Q: What does PBE give for ScLiAg2F6 in Fm-3m (at 6 GPa)?
A: The electron band mass is 0.46 m_0.

Task: estimate the MACE-MPA-0 (machine-learned potential) result for ZnBaOS in Cmcm (-3% uniaxial strain along [100]).
Answer: volume per atom 20.0 Å³/atom
When unstrained ZnBaOS (Cmcm) is measured, the volume is 19.47 Å³/atom (240 K, diffraction).

Q: What does PBE give for SnSi11 in Cm?
A: The density ρ is 2.751 g cm⁻³, the average nearest-neighbor distance ⟨d_NN⟩ is 2.378 Å, the a-axis lattice constant is 13.04 Å, the cell length b is 3.929 Å, the cell length c is 11.14 Å and the angle between the a and c axes of the conventional cell is 115.3 degrees.

Q: What does PBEsol give for ordered Mg0.125Cd0.875O in Pm?
A: The calculated E_g is 0.00 eV.

Task: estimate the GFN1-xTB (tight binding) result for a sheet of SnTi2ZrS8 (+2% biaxial strain in its plane).
Answer: calculated E_g 0.56 eV

Task: estimate the PBE result for Mo2Ti2CN in I-4m2.
Answer: calculated E_g 0.00 eV

Task: estimate the LDA result for a sheet of CdTeMoO6.
Answer: ionization potential 8.33 eV

Task: estimate the SevenNet-l3i5 (machine-learned potential) result for Sn4InPdAu2 in P2/m (+0.75% biaxial strain in the (001) plane).
Answer: ΔE vs. the undeformed cell 0.453 meV per atom and mean in-plane stress σ_∥ (positive = tensile) 0.386 GPa

Q: What does PBE give for RuMnAs in P-62m (-3% biaxial strain in the (0001) plane)?
A: The DOS within ~0.2 eV of E_F is 0.547 states/eV per atom, the spin polarization near the Fermi level is -1.14 %, the maximum local spin moment is 3.473 μB and the mean in-plane stress σ_∥ (positive = tensile) is -8.909 GPa.

Q: What does PET-OMat-S (machine-learned potential) give for NbSiC2 in R3m?
A: The c44 is 51.01 GPa, the ν (Hill average) is 0.308, the longitudinal sound speed in the polycrystalline material is 7.777 km s⁻¹, the polycrystalline transverse sound velocity is 4.098 km s⁻¹ and the θ_D from elastic constants is 588.1 K.

Q: What does PBE give for GeSi2O6 in C222?
A: The calculated E_g is 4.49 eV.

Q: What does PET-OMat-S (machine-learned potential) give for VZrSiGe in Pmm2?
A: The B_0 is 118 GPa.

Task: estimate the PBE+D3(BJ) result for 6H-CdI2 in P-3m1 (+3% biaxial strain in the (0001) plane).
Answer: relative change in the (0001) interplanar spacing -2.336 %

Q: What does SevenNet-0 (machine-learned potential) give for Mo4AlZrN6 in P-3m1?
A: The lowest optical-branch frequency at the BZ center (negative for an imaginary mode) is -73.10 1/cm.

Q: What does PBE give for Zr3Al3C5 in P63/mmc?
A: The DOS within ~0.4 eV of E_F is 0.094 states/eV per atom.

Task: estimate the MACE-MPA-0 (machine-learned potential) result for pentlandite Co9S8 (-0.75% biaxial strain in the (110) plane).
Answer: volume per atom 13.8 Å³/atom
Experimentally, unstrained Co9S8 (Fm-3m) has a volume of 14.39 Å³/atom (diffraction).